DFT results

According to optB88-vdW, rutile-type RuO2 has a volume of 10.7 Å³/atom. Experiment gives RuO2 (P42/mnm) a volume of 10.45 Å³/atom (diffraction). At the LDA level, cubic AgMgPdSn (F-43m) (cell parameters taken from LiMgPdSn) shows a DOS near EF (about ±0.2 eV) of 0.237 states/eV per atom and an avg. Fermi velocity vF of 11.49 10⁵ m/s.